DFT results

We ran SCAN on RbSrAu10 in P6/mmm (remark: doubtful) and found that its electronic density of states near the Fermi level (within about 0.4 eV) is 0.317 states/eV per atom. When Sc$_2$AsPO$_8$ in I-4m2 is calculated with PBE, the mean atomic volume is 11.4 Å3/atom. We ran HSE06 on a slab model of the (010) surface of SrCaH$_4$ (about 14 Å thick (on the ordered crystal's own axes), with F for the outermost H) and found that its electron affinity (EA) is 0.97 eV. We ran PBE on ScFeO$_3$ in R32 (remark: not the ground state) and found that its largest atomic spin magnetic moment is 4.020 μ_B. When ScFeO3 (R3c) is measured, the ordered moment is 3.71 μB (for Fe, roughly, at 5 K). When LiH (110) in Fm-3m (4.2 Å film) is calculated with PBEsol, the electron affinity (EA) is 1.38 eV. When a free-standing 2D crystal of WVSe$_4$ is calculated with PBE, the largest atomic spin magnetic moment is 0.325 μ_B. When Cs$_2$AgCuO$_2$ (010) in C2/m (11.8 Å film) is calculated with MACE-MPA-0 (machine-learned potential), the surface energy is 0.18 J/m². We ran PET-OMAD-S (machine-learned potential) on Br replacing Se (next to 3 Pt) in HfPtSe$_4$ in P-3m1 (1 in 16) (remark: doubtful: it includes the strain energy of another functional's geometry) and found that its substitution energy is 0.41 eV. We ran PBEsol on Ga$_2$AlP$_3$ in P3m1 and found that its a is 3.855 Å and its unit cell dimension c is 18.87 Å. We ran PBE on HfSi in P6$_3$/mmc and found that its electronic density of states near the Fermi level (within about 0.2 eV) is 0.327 states/eV per atom. When a free-standing 2D crystal of Zr$_2$Sn$_2$S$_4$TeSe$_3$ is calculated with PET-OMat-S (machine-learned potential), the formation energy is -0.82 eV per atom. We ran PBE+D3(BJ) on wurtzite GaSb (10-10) (7.5 Å film) (remark: doubtful: it includes the strain energy of another functional's geometry) and found that its surface energy is 0.60 J/m². When YLuAsBi in R3m is calculated with PBE, the mean atomic volume is 27.2 Å3/atom. We ran PBE on L12 Ni$_3$Si (111) (8.1 Å film) and found that its average nearest-neighbour interatomic distance is 2.446 Å, its film thickness measured between the outermost atomic centers is 6.043 Å and its shortest interatomic distance is 2.437 Å. We ran PET-OMat-S (machine-learned potential) on CsCl-type ScRu and found that its longitudinal wave speed c$_L$ in a polycrystal is 5.176 km s⁻¹, its S-wave velocity of the polycrystalline material is 2.463 km s⁻¹ and its Debye temperature from elastic constants is 323.7 K. When RuNiSi$_2$ (110) in P4/mmm (8.2 Å film) is calculated with PBEsol, the electronic density of states near the Fermi level (within about 0.2 eV) is 0.555 states/eV per atom. When Tl$_3$InGa$_2$C$_3$ in P-62m is calculated with PBEsol, the minimum optical phonon frequency ω$_{min}$ at the Γ point (imaginary modes negative) is -36.41 cm⁻¹. When a neutral missing In atom (site 2 of 5) in Pt$_3$In$_5$Al in P3m1 (36-atom cell) is calculated with PBEsol (remark: doubtful: the result may have an error that comes from the set-up or the analysis), the mean radial displacement of the defect's first coordination shell (positive outward) is -0.049 Å. We ran PET-OMat-S+D3(BJ) (machine-learned potential) on In$_5$GaAs$_6$ in Cm and found that its mean atomic volume is 27.6 Å3/atom. We ran LDA on anticotunnite Cs$_2$Se (001) (16.0 Å film) and found that its electron affinity (EA) is 1.54 eV. We ran HSE06@PBE on Al$_2$B$_3$P$_5$ (010) in Cm (5.1 Å film) and found that its calculated E$_{gap}$ is 0.74 eV. We ran PBE0 on a neutral P vacancy in InAlPSb in P3m1 (36-atom cell) and found that its net spin magnetisation per cell is 1 μ_B and its largest atomic spin magnetic moment is 0.063 μ_B. When cubic CsPbBr$_3$ in Pm-3m is calculated with PET-OMAD-S+D3(BJ) (machine-learned potential), the mean atomic volume is 38.9 Å3/atom. When CsPbBr3 (Pm-3m) is measured, the volume is 40.45 Å³/atom (diffraction). When Ta$_2$AsP in Imm2 is calculated with LDA, the electronic density of states near the Fermi level (within about 0.2 eV) is 0.144 states/eV per atom.